DFT results

r2SCAN predicts that a sheet of Bi5SbSeTe8 (-1% biaxial strain in its plane) has a mean nearest-neighbour distance of 3.055 angstrom, a distance between the outermost atomic planes of 7.600 angstrom, a shortest center-to-vertex distance in the Bi coordination polyhedron of 3.040 angstrom and a maximum distance from Bi to its first-shell neighbors of 3.252 angstrom.

PBE+D3(BJ) gives Ti2Pt2SSe7 (P3m1) (+1.8% shear strain between [1-100] and [11-20]) a mean nearest-neighbour distance of 2.510 angstrom, a shortest center-to-vertex distance in the S coordination polyhedron of 2.446 angstrom and a maximum distance from S to its first-shell neighbors of 2.458 angstrom.

PBE predicts that a sheet of Sb2Se3 has a mean nearest-neighbour distance of 2.856 angstrom, a distance between the outermost atomic planes of 6.905 angstrom, a lattice constant a of 4.063 angstrom and a d_avg (Se site to first-shell neighbours) of 2.915 angstrom.

PBE predicts that rock-salt ZrC (Fm-3m) (+4.5% uniaxial strain along [001], other dimensions held) has a mean nearest-neighbour distance of 2.355 angstrom, a shortest center-to-vertex distance in the C coordination polyhedron of 2.355 angstrom and a maximum distance from C to its first-shell neighbors of 2.461 angstrom.

PBEsol predicts that SrPbTi2O6 (P4/mmm) (+2.25% biaxial strain in the (001) plane, other dimensions held) has a mean nearest-neighbour distance of 2.136 angstrom, a shortest center-to-vertex distance in the Pb coordination polyhedron of 2.820 angstrom and a maximum distance from Pb to its first-shell neighbors of 2.823 angstrom.

PBEsol gives an atomically thin sheet of GeMoO₃ a mean nearest-neighbour distance of 1.929 angstrom, a distance between the outermost atomic planes of 4.566 angstrom, a lattice constant a of 4.810 angstrom and an avg. NN distance at the Mo site (6 neighbors) of 2.014 angstrom.

PBE+D3(BJ) predicts that CuGaF₂Cl₂ (P4mm, tetragonal) (remark: doubtful) has a mean nearest-neighbour distance of 2.037 angstrom, a unit-cell parameter c of 8.296 angstrom and an avg. NN distance at the Ga site (4 neighbors) of 1.916 angstrom.

PBEsol predicts that NiCuSe₂S₂ (P2/m, monoclinic) (sheared by +2.25% between the [010] and [100] axes) has a mean nearest-neighbour distance of 2.282 angstrom, a shortest center-to-vertex distance in the Se coordination polyhedron of 2.369 angstrom and a maximum distance from Se to its first-shell neighbors of 2.424 angstrom.

PBEsol gives LiTaF₃ (R3̄, rhombohedral) (with the lattice vectors of LiVF₃) a mean nearest-neighbour distance of 1.907 angstrom and an avg. NN distance at the Ta site (6 neighbors) of 2.173 angstrom.

PBE gives Co₃ZnN (Pm3̄m, cubic) a mean nearest-neighbour distance of 2.027 angstrom, a lattice constant a of 3.743 angstrom and an avg. NN distance at the Co site (2 neighbors) of 1.872 angstrom. In the lab, it shows a = 3.764 Å.

PBE gives lanthanum scandate (P3m1, trigonal) (with the lattice vectors of LaLuO₃) a mean nearest-neighbour distance of 2.268 angstrom and a d_avg (Sc site to first-shell neighbours) of 2.247 angstrom.

PBEsol gives Ti₂TaCo₆Al₃ (Pmm2, orthorhombic) (+1.5% biaxial strain in (001), no Poisson relaxation) a mean nearest-neighbour distance of 2.485 angstrom, a shortest center-to-vertex distance in the Ta coordination polyhedron of 2.538 angstrom and a maximum distance from Ta to its first-shell neighbors of 2.800 angstrom.

PBE gives MnCoOS (Cm) (+2% uniaxial strain along [010], other dimensions held) a mean nearest-neighbour distance of 2.012 angstrom, a shortest center-to-vertex distance in the Mn coordination polyhedron of 2.001 angstrom and a maximum distance from Mn to its first-shell neighbors of 2.122 angstrom.

PBEsol predicts that C14 Laves phase TiFe₂ (P6₃/mmc, hexagonal) (-4.5% biaxial strain in (0001), no Poisson relaxation) has a mean nearest-neighbour distance of 2.345 angstrom, a shortest center-to-vertex distance in the Ti coordination polyhedron of 2.618 angstrom and a maximum distance from Ti to its first-shell neighbors of 2.803 angstrom.

PBE gives Ga₃PAsSb (Imm2, orthorhombic) (with the lattice vectors of In₃PAsSb) a mean nearest-neighbour distance of 2.684 angstrom and an avg. NN distance at the Ga site (4 neighbors) of 2.713 angstrom.

PBE gives ZnSiN2 (P3m1) (+2.25% biaxial strain in the (0001) plane, other dimensions held) a mean nearest-neighbour distance of 1.811 angstrom, a shortest center-to-vertex distance in the Zn coordination polyhedron of 1.979 angstrom and a maximum distance from Zn to its first-shell neighbors of 2.158 angstrom.

PBEsol gives La₃Ti₂N₃O₄ (I4̄m2, tetragonal) (-4.5% biaxial strain in (001), no Poisson relaxation) a mean nearest-neighbour distance of 2.084 angstrom, a shortest center-to-vertex distance in the La coordination polyhedron of 2.310 angstrom and a maximum distance from La to its first-shell neighbors of 2.856 angstrom.

PBE predicts that ordered Mg₀.₆Zn₀.₄O (R3̄m, rhombohedral) (-4.5% biaxial strain in (0001), no Poisson relaxation) has a mean nearest-neighbour distance of 2.071 angstrom, a shortest center-to-vertex distance in the O coordination polyhedron of 2.051 angstrom and a maximum distance from O to its first-shell neighbors of 2.109 angstrom.

PBEsol predicts that Sr₂GaSbO₆ (Fm3̄m, cubic) (+2% biaxial strain in (110), no Poisson relaxation) has a mean nearest-neighbour distance of 2.150 angstrom, a shortest center-to-vertex distance in the O coordination polyhedron of 1.985 angstrom and a maximum distance from O to its first-shell neighbors of 2.018 angstrom.

PBEsol predicts that hafnium monoboride (Fm3̄m, cubic) (with the lattice vectors of HfC) has a mean nearest-neighbour distance of 2.302 angstrom and an avg. NN distance at the B site (6 neighbors) of 2.302 angstrom.

PBEsol predicts that Ag2Ni3Sn2 (Cm) (-4.5% biaxial strain in the (010) plane, other dimensions held) has a mean nearest-neighbour distance of 2.421 angstrom, a shortest center-to-vertex distance in the Ag coordination polyhedron of 2.516 angstrom and a maximum distance from Ag to its first-shell neighbors of 3.073 angstrom.

PBEsol predicts that tiemannite (mercury selenide) has a mean nearest-neighbour distance of 2.660 angstrom, a lattice constant a of 6.143 angstrom and an avg. NN distance at the Se site (4 neighbors) of 2.660 angstrom. In experiments on HgSe (F-43m), a = 6.085 Å (zincblende, 293 K).

LDA predicts that InGa2As2Sb (P3m1) (+2% biaxial strain in the (10-10) plane, other dimensions held) has a mean nearest-neighbour distance of 2.534 angstrom, a shortest center-to-vertex distance in the As coordination polyhedron of 2.457 angstrom and a maximum distance from As to its first-shell neighbors of 2.661 angstrom.

PBE gives InGa₄Al₃N₈ (Cm, monoclinic) (uniaxial [001] strain of +3%, laterally clamped) a mean nearest-neighbour distance of 1.964 angstrom, a shortest center-to-vertex distance in the Al coordination polyhedron of 1.933 angstrom and a maximum distance from Al to its first-shell neighbors of 1.964 angstrom.